DFT results

- Li₂PtGa (No. 216): DFT (PBEsol) length of lattice vector a 5.988 angstrom, crystallographic density Dx 8.621 g/cm^3, mean nearest-neighbor separation 2.593 angstrom; vs experiment: a = 6.069 Å (diffraction)
- ZrSiC₂ (No. 156), -1.2% strain applied along the [112̄0] axis: r2SCAN meta-GGA length of lattice vector a 3.374 angstrom, lattice parameter c 5.433 angstrom, crystallographic density Dx 4.475 g/cm^3, mean nearest-neighbor separation 1.950 angstrom, shortest center-to-vertex distance in the Si coordination polyhedron 1.853 angstrom, maximum first-shell Si–neighbour separation r_max 2.023 angstrom
- hcp Zn (P63/mmc), +3% biaxial strain in the (11-20) plane: DFT (PBEsol) length of lattice vector a 2.645 angstrom, crystallographic density Dx 7.247 g/cm^3, mean nearest-neighbor separation 2.569 angstrom; vs experiment: unstrained Zn (hcp, P63/mmc): a = 2.665, c = 4.947 Å (298 K), density 7100 kg/m³ (293 K)
- ordered Si₀.₅Ge₀.₂₅Sn₀.₂₅ (No. 115), ε_biax = +2% in the (001) plane: DFT (PBEsol) length of lattice vector a 4.156 angstrom, lattice parameter c 5.691 angstrom, crystallographic density Dx 4.181 g/cm^3, mean nearest-neighbor separation 2.490 angstrom, shortest center-to-vertex distance in the Ge coordination polyhedron 2.460 angstrom, maximum first-shell Ge–neighbour separation r_max 2.460 angstrom
- ZnGeN₂ (No. 166), ε_biax = -1% in the (0001) plane: DFT (PBEsol) length of lattice vector a 2.925 angstrom, lattice parameter c 15.12 angstrom, crystallographic density Dx 7.382 g/cm^3, mean nearest-neighbor separation 2.065 angstrom, shortest center-to-vertex distance in the Ge coordination polyhedron 2.020 angstrom, maximum first-shell Ge–neighbour separation r_max 2.020 angstrom
- Os (P63/mmc): DFT (PBEsol) length of lattice vector a 2.728 angstrom, lattice parameter c 4.310 angstrom, crystallographic density Dx 22.74 g/cm^3, mean nearest-neighbor separation 2.669 angstrom, shortest center-to-vertex distance in the Os coordination polyhedron 2.669 angstrom, maximum first-shell Os–neighbour separation r_max 2.728 angstrom; vs experiment: a = 2.735, c = 4.319 Å (hcp, 298 K), density 22.5 g/cm³ (hcp, 293 K)
- AlB₂N₂P (No. 156), ε_biax = -0.75% in the (0001) plane: r2SCAN meta-GGA length of lattice vector a 2.965 angstrom, lattice parameter c 7.438 angstrom, crystallographic density Dx 3.155 g/cm^3, mean nearest-neighbor separation 1.652 angstrom, shortest center-to-vertex distance in the N coordination polyhedron 1.525 angstrom, maximum first-shell N–neighbour separation r_max 1.572 angstrom
- gamma-TiAl (P4/mmm), -1% uniaxial strain along [110]: DFT (PBEsol) length of lattice vector a 2.785 angstrom, lattice parameter c 4.055 angstrom, crystallographic density Dx 3.951 g/cm^3, mean nearest-neighbor separation 2.785 angstrom, shortest center-to-vertex distance in the Al coordination polyhedron 2.785 angstrom, maximum first-shell Al–neighbour separation r_max 2.836 angstrom; vs experiment: TiAl (tetragonal P4/mmm): a = 2.826, c = 4.074 Å (phase in multiphase Dy-doped Ti-Al alloy, XRD Rietveld refinement); unstrained TiAl (γ, P4/mmm): density 3.83 g/cm³
- ordered Sn₀.₅Si₀.₅O₂ (No. 141): DFT (PBEsol) (remark: doubtful) length of lattice vector a 6.495 angstrom, avg. NN distance at the Sn site (8 neighbors) 2.181 angstrom
- defect chalcopyrite ZnGa₂S₄ (No. 82): DFT (PBEsol) length of lattice vector a 5.255 angstrom, lattice parameter c 10.32 angstrom, crystallographic density Dx 3.880 g/cm^3; vs experiment: a = 5.27, c = 10.4 Å, density 3.8 g/cm³ (defect chalcopyrite, structure uncertain)
- xenotime-type LuPO₄: DFT (PBEsol) length of lattice vector a 6.795 angstrom, lattice parameter c 5.952 angstrom, crystallographic density Dx 6.524 g/cm^3, mean nearest-neighbor separation 1.665 angstrom; vs experiment: a = 6.785, c = 5.947 Å (xenotime, single crystal, single-crystal X-ray diffraction), density 6.5 g/cm³ (single crystal, Ce-activated)
- Cu3Au-type Ni₃Sn: DFT (PBEsol) length of lattice vector a 3.678 angstrom, crystallographic density Dx 9.837 g/cm^3, mean nearest-neighbor separation 2.601 angstrom; vs experiment: a = 3.735 Å (diffraction)
- LaAlGe (I41md), +1.2% biaxial strain in the (001) plane: DFT (PBEsol) length of lattice vector a 4.361 angstrom, lattice parameter c 14.63 angstrom, crystallographic density Dx 5.692 g/cm^3, mean nearest-neighbor separation 2.723 angstrom, shortest center-to-vertex distance in the Al coordination polyhedron 2.454 angstrom, maximum first-shell Al–neighbour separation r_max 2.491 angstrom; vs experiment: unstrained LaAlGe (tetragonal, ordered alpha-ThSi2 derivative, I41md): a = 4.339, c = 14.821 Å (single crystal, 300 K, powder XRD)
- Ag (No. 225): DFT (PBEsol) length of lattice vector a 4.053 angstrom, crystallographic density Dx 10.76 g/cm^3, mean nearest-neighbor separation 2.866 angstrom, average distance from Ag to its 12 nearest neighbors 2.866 angstrom; vs experiment: a = 4.09 Å (fcc, 300 K, derived from recommended density), density 10.5 g/cm³ (bulk)
- Ta2AsP (P-6m2): DFT (PBEsol) length of lattice vector a 3.323 angstrom, lattice parameter c 6.783 angstrom, crystallographic density Dx 11.98 g/cm^3, mean nearest-neighbor separation 2.538 angstrom
- B2 RhAl: DFT (PBEsol) length of lattice vector a 2.972 angstrom, crystallographic density Dx 8.216 g/cm^3, mean nearest-neighbor separation 2.574 angstrom; vs experiment: a = 2.98 Å (CsCl type), density 8.1 g/cm³ (X-ray)